compound  space group  system  method  remark  volume per atom [Å³ per atom]  experiment
cubic Li₂RhGa  F4̄3m  -  N12  -  12.9  volume = 13.72 Å³/atom (diffraction)
tetragonal AgInGa₅  P4/mmm  -  PET-OMat-S (machine-learned potential)  doubtful: it relaxed to a cell whose proportions differ from the given one's by over 8%  21.1  -
rock-salt tantalum monocarbide  -  -3.6% biaxial strain in the (111) plane  rev-vdW-DF2  -  10.5  unstrained TaC (Fm-3m): volume = 11.04 Å³/atom (diffraction)
tetragonal MoNi₃Cu₄  P4̄m2  -  PET-OMat-S (machine-learned potential)  -  11.9  -